When CdVO3 (Pnma) is measured, the net moment is 0.2 μB/atom (roughly, at 2 K, by SQUID magnetometry, on a polycrystal). With r²SCAN, we obtain for CdVO3 (Pnma) (remark: the magnetic order is undecided) a largest atom-resolved magnetic moment of 0.71 μB, a magnetization of 0.17 T and an energy by which FM order is favored over the best competing order of 1 meV per magnetic atom.

With r²SCAN, we obtain for La1 P1 Pd1 (P6₃/mmc) a crystallographic density Dx of 7.24 g/cm3, a decomposition energy (negative if stable) of -82 meV atom⁻¹, a cohesive energy Ec of 5.25 eV atom⁻¹ and a total DOS at the Fermi energy of 0.16 per eV per atom.

Calculations on the (021) surface of ReN2 (P21/c) with r²SCAN yield a vacuum work function of 5.42 eV.

In experiments on Co1 F6 Pt1 (R-3), the density is 6.09 g/cm³ (LiSbF6 type, powder). Calculations on Co1 F6 Pt1 (R-3) with r2SCAN+U yield a crystallographic density Dx of 6.19 g/cm3 and a decomposition energy (negative if stable) of -88 meV atom⁻¹.

With r²SCAN, we obtain for Co1 Ge1 Hf1 (Pnma) an average volume per atom of 15.1 Å^3/atom.

When ZnS (F-43m) is measured, the band gap is 3.54 eV (β, 300 K). With HSE06, we obtain for zinc-blende ZnS (F-43m) a calculated minimum direct band gap of 3.43 eV.

With r²SCAN, we obtain for Au1 In5 Sr2 (130) (Cmcm) a γ_surf of 0.58 J m-2.

With r²SCAN, we obtain for elpasolite Rb₂NaScF₆ a bulk modulus B0 of 45 GPa.

Calculations on Ca3 Sn1 (Pnma) with r²SCAN yield a heat of formation of -0.53 eV atom⁻¹.

Calculations on O8 Sn3 Sr2 (P6₃mc) with HSE06 yield a calculated minimum direct band gap of 3.75 eV.

With r²SCAN, we obtain for La2Al17 (R-3m) an average volume per atom of 18.4 Å^3/atom.

Calculations on the (001) surface of ErCoB (Pnma) (no spin) with r²SCAN yield a γ_surf of 1.66 J m-2.